Calculated properties

HSE06 run on LiSbF6 (R-3) finished: theoretical least direct gap = 7.76 eV
r2SCAN+rVV10 run on K2HgBr4 (Fd-3m) finished: density = 3.90 g/cm³, cohesive energy = 2.53 eV/atom
PBE run on Ho3Ta2B10 (C2/m) finished: energy above competing phases = 20 meV/atom
r2SCAN run on half-Heusler TiIrSb finished: formation energy = -0.9 eV per atom
PBE run on Pd3P (Pnma) finished: volume = 15 Å³ per atom; vs expt.: volume = 14.35 Å³/atom (diffraction)
r2SCAN run on double perovskite Rb2KScF6 (Fm-3m) finished: centre of the filled Rb p states = -7.17 eV, height of the F p band's lower edge above the Rb p band's upper edge = 5.54 eV
HSE06 run on KTlAg2Se2 (P2_1/m) finished: theoretical least direct gap = 1.42 eV
r2SCAN run on RbMnScF6 (Ima2) finished: formation energy = -3.5 eV per atom
r2SCAN+rVV10 run on Li2Mn4Se5 (I-4) finished: formation energy = -1.0 eV per atom
HSE06 run on LuOF (F-43m) finished: theoretical band gap = 7.3 eV
r2SCAN run on Cs3NiO3 (C2/m) (remark: the magnetic order is undecided) finished: largest atomic moment = 1.78 μB, magnetisation = 0.00 T, lead of parallel spins over the best other order = -1 meV per magnetic atom
r2SCAN+U run on K2Mn3F12 (R-3m) (remark: the magnetic order is undecided) finished: largest atomic moment = 4.12 μB, magnetisation = 0.51 T, lead of parallel spins over the best other order = 0.0 meV per magnetic atom
r2SCAN run on Ti3Co6Ge2As (I4/mmm) finished: formation energy = -0.5 eV per atom
AFQMC on cohesion (against r2SCAN) run on SrGeO4H2 (I-42d) finished: correction by AFQMC to the cohesive energy = 0.00 eV per atom
HSE06 run on CaMg2F6 (P-31m) finished: theoretical least direct gap = 9.57 eV, density = 2.96 g/cm³, energy above competing phases = 11 meV/atom
HSE06 run on ordered Cs0.75Li0.25Pb (Cmcm) finished: theoretical band gap = 0.7 eV
r2SCAN+U run on NaCuNiF6 (Pc) finished: largest atomic moment = 1.62 μB, magnetisation = 0.00 T, lead of parallel spins over the best other order = -176.2 meV per magnetic atom
r2SCAN run on LiYbO2 (I4_1/amd) finished: shear modulus = 51 GPa, Young's modulus = 132 GPa
PBE run on cubic perovskite CsCaBr3 (Pm-3m) finished: theoretical band gap = 4.4 eV
PBE run on CsTaF6 (Fm-3m) finished: density = 2.89 g/cm³, energy above competing phases = -117 meV/atom, cohesive energy = 5.27 eV/atom
r2SCAN+U+rVV10 run on MnThI6 (P-31m) finished: theoretical least direct gap = 2.47 eV
r2SCAN run on KAsS2 (P2_12_12_1) finished: volume = 28 Å³ per atom
PBE run on NaCoF3 (Cc) finished: magnetic moment = 0.0 μB per atom
HSE06 run on Rb34Sr7S24 (P1) finished: theoretical band gap = 3.0 eV
r2SCAN run on TaB4 (C2/m) finished: volume = 8 Å³ per atom
r2SCAN run on CrS (C2/c) finished: volume = 17 Å³ per atom; vs expt.: CrS (P63/mmc): volume = 14.81 Å³/atom (diffraction)
r2SCAN run on Eu3(PO4)2 (P-3) finished: volume = 17 Å³ per atom
PBEsol run on Ba2SrInO (P4/mmm) finished: formation energy = -1.3 eV per atom
PBE run on SiC (P-6m2) finished: density = 3.11 g/cm³, energy above competing phases = 120 meV/atom, cohesive energy = 6.29 eV/atom; vs expt.: SiC (phase not stated): density = 3.2 g/cm³ (fiber), cohesive energy = 6.34 eV per atom
r2SCAN run on BiF3 (Fm-3m) finished: formation energy = -2.4 eV per atom; vs expt.: formation enthalpy = -904 kJ/mol (cubic)
HSE06 run on LiAg5I6 (P3m1) finished: theoretical least direct gap = 2.72 eV
r2SCAN run on Ba2MnV2O7 (P-42_1m) finished: density = 4.50 g/cm³, energy above competing phases = 94 meV/atom, cohesive energy = 5.81 eV/atom